Calculated properties

1. Hf3SnO8 (space group P2), Zr substituting for Hf (site 1 of 3), 1 in 6: DD-RSH-CAM calculated largest gap near E_F 6.893 eV, calculated energy gap between occupied and unoccupied states 6.893 eV
2. CuHgF5 (copper mercury fluoride) (space group P-1, No. 2), V_F^{0} center (next to 2 Cu), cell size N_atoms = 28: HISS (remark: doubtful) calculated largest gap near E_F 2.041 eV
3. t-lanthanum vanadate, Cu_V center, 1 out of 6: HSE06 hybrid DFT (remark: doubtful: two programs disagree under PBEsol) calculated largest gap near E_F 1.715 eV, total spin moment m_s of the cell 4 μB; vs observed: LaVO4 (P21/c): optical gap = 3.4 eV (roughly, from a Tauc plot that assumes an indirect gap, at room temperature, by diffuse reflectance, on a polycrystal)
4. c-zirconium(IV) nitride, Ca_Zr center, 1 out of 12: HSE06 hybrid DFT calculated largest gap near E_F 1.667 eV, calculated energy gap between occupied and unoccupied states 0.000 eV; vs observed: undoped Zr3N4 (cubic Th3P4 type, I-43d): band gap = 1.6 eV (direct; spectroscopy combined with theory, soft X-ray spectroscopy)
5. chalcopyrite zinc silicon arsenide, Sb_As center, 1 out of 16: WC calculated largest gap near E_F 0.994 eV, calculated energy gap between occupied and unoccupied states 0.994 eV; vs observed: undoped ZnSiAs2 (I-42d): band gap = 1.7 eV
6. BaHgSe2 (barium mercury selenide) (space group Pmc21, No. 26), Cd_Hg center (3-fold site), Cd doping level: 12.5%: HSE06 hybrid DFT calculated largest gap near E_F 1.653 eV, calculated energy gap between occupied and unoccupied states 1.653 eV; vs observed: undoped BaHgSe2 (Pmc21): band gap = 1.56 eV (optical diffuse reflectance spectroscopy)
7. In2Al2P3As (space group Cm, No. 8), Sn_As center, 1 out of 4: HSE06 hybrid DFT (remark: doubtful: the moment doesn't fit the electron count, so bands are partly filled on this k-mesh) calculated largest gap near E_F 0.628 eV, calculated energy gap between occupied and unoccupied states 0.000 eV, total spin moment m_s of the cell 0.500 μB, largest on-site spin moment 0.083 μB
8. Cd4HgS2Se3 (space group Cm), neutral Se interstitial, 30-atom cell: SCAN calculated largest gap near E_F 0.791 eV, calculated energy gap between occupied and unoccupied states 0.791 eV